DFT results

CdAlAg₁₀ (space group C2/m), biaxial ε∥ = -0.75%, (010) plane by DFT-r2SCAN → lattice constant a 9.590 Å, lattice constant b 8.835 Å, lattice constant c 4.960 Å, density 9.794 g/cm³, mean distance to the nearest neighbour 2.850 Å, shortest distance from Cd to its first shell of neighbours 2.904 Å
Zn₄SnSe₅ (space group I4/mmm) by DFT-r2SCAN → lattice constant a 3.894 Å, lattice constant c 27.04 Å, density 6.280 g/cm³, mean distance to the nearest neighbour 2.619 Å, shortest distance from Sn to its first shell of neighbours 2.753 Å, longest distance from Sn to its first shell of neighbours 2.849 Å
Cu₃Sr₂O₅ (space group Immm) by DFT-PBEsol → lattice constant a 3.410 Å, lattice constant b 3.914 Å, lattice constant c 18.35 Å, density 6.045 g/cm³, mean distance to the nearest neighbour 2.071 Å
gold(III) chloride (AuCl₃) (space group P2₁/c), biaxial ε∥ = +1%, (001) plane by r2SCAN+D3(BJ) → lattice constant a 6.537 Å, lattice constant b 11.05 Å, lattice constant c 6.303 Å, density 4.819 g/cm³, mean distance to the nearest neighbour 2.283 Å, shortest distance from Au to its first shell of neighbours 2.258 Å [experimental value: AuCl3 (P21/c): a = 6.57, b = 11.04, c = 6.44 Å (X-ray cell quoted from Acta Cryst. 11, on the paper's own axes); unstrained AuCl3 (P21/c): density 4.7 g/cm³]
Mn₂Mg₂S₃Se (space group Cm), +3% [001] uniaxial strain by DFT-HSE06 → lattice constant a 6.877 Å, lattice constant b 4.034 Å, lattice constant c 13.85 Å, density 2.941 g/cm³, mean distance to the nearest neighbour 2.466 Å, shortest distance from Mn to its first shell of neighbours 2.452 Å
Mo₅Nb₂ (space group I4/mmm), -1.6% [110] uniaxial strain by DFT-r2SCAN → lattice constant a 3.174 Å, lattice constant c 22.47 Å, density 9.769 g/cm³, mean distance to the nearest neighbour 2.717 Å, shortest distance from Nb to its first shell of neighbours 2.749 Å, longest distance from Nb to its first shell of neighbours 2.815 Å
Co₂Pt₅Zr (space group I4/mmm), antiferromagnetic order between adjacent (001) planes by DFT-PBEsol → lattice constant a 3.912 Å, lattice constant c 15.16 Å, density 16.95 g/cm³, mean distance to the nearest neighbour 2.636 Å
ZrCrSb (space group Pnma), +1.6% uniaxial strain along [010] by DFT-r2SCAN → lattice constant a 6.913 Å, lattice constant b 4.212 Å, lattice constant c 8.261 Å, density 7.317 g/cm³, mean distance to the nearest neighbour 2.777 Å, shortest distance from Cr to its first shell of neighbours 2.698 Å
orthorhombic barium indate, +1% [010] uniaxial strain by DFT-r2SCAN → lattice constant a 16.62 Å, lattice constant b 6.207 Å, lattice constant c 5.982 Å, density 6.288 g/cm³, mean distance to the nearest neighbour 2.221 Å, shortest distance from Ba to its first shell of neighbours 2.647 Å [experimental value: Ba2In2O5 (Ima2): a = 16.754, b = 6.105, c = 5.973 Å (diffraction, on the paper's own axes)]
ordered Cd₀.₅Hg₀.₅S (space group Pna2₁), biaxial ε∥ = -1.5%, (001) plane by DFT-HSE06 → lattice constant a 7.132 Å, lattice constant b 8.228 Å, lattice constant c 6.898 Å, density 6.188 g/cm³, mean distance to the nearest neighbour 2.536 Å, shortest distance from Hg to its first shell of neighbours 2.550 Å
anti-ThCr2Si2-type BiEr₂O₂ (space group I4/mmm), at p = 2.5 GPa by DFT-PBEsol → lattice constant a 3.772 Å, lattice constant c 13.36 Å, density 10.05 g/cm³, mean distance to the nearest neighbour 2.442 Å, mean distance from the Er site to its 4 nearest neighbours 2.181 Å [experimental value: BiEr2O2 (I4/mmm) at ambient pressure: a = 3.845 Å (powder)]
Cr₃Ge (space group Fm3̄m), biaxial ε∥ = +1%, (111) plane by DFT-PBEsol → lattice constant a 5.781 Å, density 7.860 g/cm³, mean distance to the nearest neighbour 2.472 Å, shortest distance from Ge to its first shell of neighbours 2.483 Å, longest distance from Ge to its first shell of neighbours 2.510 Å, strain normal to the (111) plane -0.666 % [experimental value: unstrained Cr3Ge (cubic, Pm-3n): density 7.68 g/cm³]
copper zinc silicon sulfide (Cu₂ZnSiS₄) (space group Pmn2₁), +1.5% [010] uniaxial strain by DFT-r2SCAN → lattice constant a 7.263 Å, lattice constant b 6.506 Å, lattice constant c 6.098 Å, density 4.020 g/cm³, mean distance to the nearest neighbour 2.202 Å, shortest distance from Si to its first shell of neighbours 2.142 Å [experimental value: Cu2ZnSiS4 (Pmn21): a = 7.437, b = 6.4, c = 6.139 Å (296 K, diffraction, on the paper's own axes); unstrained Cu2ZnSiS4 (orthorhombic wurtz-stannite, Pmn21): density 3.97 g/cm³ (calculated from X-ray cell)]
Pt₄Pd (space group C2/m), +0.5% [010] uniaxial strain by DFT-r2SCAN → lattice constant a 9.232 Å, lattice constant b 2.794 Å, lattice constant c 6.804 Å, density 19.30 g/cm³, mean distance to the nearest neighbour 2.760 Å, shortest distance from Pd to its first shell of neighbours 2.768 Å
Sn3Pb3Se5Te (space group P3m1) by DFT-r2SCAN → lattice constant a 4.354 Å, lattice constant c 21.34 Å, density 7.111 g/cm³, mean distance to the nearest neighbour 3.048 Å
GaIn₇P₂As₆ (space group Pmm2), biaxial ε∥ = +2%, (001) plane by DFT-r2SCAN → lattice constant a 4.329 Å, lattice constant b 8.661 Å, lattice constant c 11.74 Å, density 5.222 g/cm³, mean distance to the nearest neighbour 2.575 Å, shortest distance from As to its first shell of neighbours 2.494 Å